Formula	Space group	System	Functional	Remark	Result	experiment
defect chalcopyrite HgGa2S4	I-4	-1% uniaxial strain along [001]	PBEsol	-	static permittivity 12	-
sphalerite (zinc sulfide)	-	-	HSE06@PBE	-	calculated band gap 3.4 eV	band gap 3.7 eV (zinc blende)
orthorhombic LuGaSn	Imma, No. 74	-	r2SCAN	-	density of states within about 0.2 eV of the Fermi level 0.466 states/eV per atom	-
monoclinic Sb2SSeI2	P21/m, No. 11	-	PET-MAD-S 1.6+D3(BJ) (machine-learned potential)	-	energy of formation -0.5 eV/atom	-
cubic barium zirconate	-	started as Amm2	PBE	-	energy of formation -3.3 eV/atom	formation enthalpy -1780 kJ/mol (298 K, Barin's thermochemical tables)
cubic ordered Mg0.75Zn0.25O	Pm-3m, No. 221	-1.6% biaxial strain in the (001) plane	PBE	-	density 4.388 g/cm³; mean distance to the nearest neighbour 2.102 Å; shortest distance from O to its first shell of neighbours 2.102 Å; longest distance from O to its first shell of neighbours 2.165 Å; strain normal to the (001) plane 1.354 %	-
AsSc3SeTe5	-	sheet	PBEsol	doubtful	electron affinity 4.9 eV	-
tetragonal CdBeTiPb2	P4/nmm, No. 129	-	LDA (VWN)	doubtful	density of states within about 0.2 eV of the Fermi level 0.865 states/eV per atom	-
monoclinic LuYNi4Si4	C2/m, No. 12	+1.5% biaxial strain in the (001) plane, other dimensions held	PBE	-	calculated band gap 0.0 eV	-
monoclinic Zr2TiGeO8	Cm, No. 8	-	r2SCAN	doubtful	hole mass (harmonic mean over directions) 3.152 m_e	-
Sb2STe2	-	sheet	PBE0@PBE	-	electron affinity 3.9 eV	-
monoclinic ordered W0.5Mo0.5S0.75Se1.25	Cm, No. 8	-1% biaxial strain in the (100) plane	PBE+D3(BJ)	-	calculated smallest direct gap 1.161 eV	-
rhombohedral CuGaTe2 (copper gallium telluride)	R-3m, No. 166	-	PBE	-	calculated band gap 0.0 eV	CuGaTe2 (chalcopyrite, I-42d): band gap 1.23 eV
TaVSiGe	Pmm2	-	rSCAN	-	density of states within about 0.2 eV of the Fermi level 0.436 states/eV per atom	-
trigonal ordered HgS0.875Se0.125	P3m1, No. 156	-	LDA	-	density 7.888 g/cm³; mean distance to the nearest neighbour 2.527 Å; lattice constant a 4.139 Å; lattice constant c 27.07 Å; mean distance from the Hg site to its 4 nearest neighbours 2.536 Å	-
Pb2CdTe3	P-3m1	-	RPBE	-	bulk modulus 38 GPa	-
BaMnSn2	I4/mmm	-	PBE	-	net moment 0.0 μB/atom	-
tetragonal Cd2HgTe3	I-4m2, No. 119	-	HSE06@PBE	-	calculated band gap 0.9 eV	-
PtPdNi2Si4	Pm	-1% biaxial strain in the (010) plane	LDA	-	lattice constant a 5.232 Å; lattice constant b 3.469 Å; lattice constant c 5.721 Å; density 8.496 g/cm³; mean distance to the nearest neighbour 2.304 Å; shortest distance from Pd to its first shell of neighbours 2.408 Å	-
AgAu4Al	P-6m2	on the lattice of AgAu4In	PBEsol	-	mean distance to the nearest neighbour 2.738 Å; mean distance from the Al site to its 11 nearest neighbours 2.913 Å	-
orthorhombic ordered Ge0.5Sn0.5O	Imma, No. 74	-	AM05	doubtful	hole mass (harmonic mean over directions) 1.371 m_e	-
HfZrTi2Se8	C222	-1.5% biaxial strain in the (010) plane	PBEsol	-	energy relative to the unstrained cell 7.762 meV/atom; mean in-plane stress, positive in tension -3.494 GPa	-
rhombohedral Zr3Ge3N8	R3, No. 146	-	PBEsol	-	lattice constant a 9.411 Å; lattice constant c 6.834 Å; density 5.737 g/cm³; mean distance to the nearest neighbour 1.898 Å	-
Cu3In2GaO6	P-3m1	-	PBEsol	-	bulk modulus 141 GPa	-